Calculated properties

- Zn3Al2O6 (#160): MACE-MPA-0 (machine-learned potential) (remark: without LO-TO splitting) highest-frequency Γ mode without LO–TO splitting 684 1/cm
- Ba6TiO8 (#225): PBEsol (remark: without LO-TO splitting) highest-frequency Γ mode without LO–TO splitting 514 1/cm
- GdSbO4 (P2/c): PBEsol (remark: without LO-TO splitting) highest-frequency Γ mode without LO–TO splitting 706 1/cm
- KHg2Cl5 (Immm): vdW-DF-cx (remark: doubtful: it relaxed to a cell whose proportions differ from the given one's by over 8%; without LO-TO splitting) highest-frequency Γ mode without LO–TO splitting 261 1/cm
- ordered Zr0.5Ti0.5O2 (#113), uniaxial strain ∥ [001]: +2%, transverse dimensions constant: PBEsol (remark: without LO-TO splitting) highest-frequency Γ mode without LO–TO splitting 764 1/cm; vs experiment: unstrained Zr0.5Ti0.5O2 (zirconium titanate, Zr/Ti disordered, Pbcn): highest zone-centre phonon 790 cm⁻¹ (powder, Raman spectroscopy)
- MgHf4N5 (#71): PBEsol (remark: without LO-TO splitting) highest-frequency Γ mode without LO–TO splitting 564 1/cm
- TaCrAl6 (#123): r2SCAN (remark: doubtful; without LO-TO splitting) highest-frequency Γ mode without LO–TO splitting 374 1/cm
- In2Ga5N6Sb (#160): PET-OMat-S (machine-learned potential) (remark: without LO-TO splitting) highest-frequency Γ mode without LO–TO splitting 680 1/cm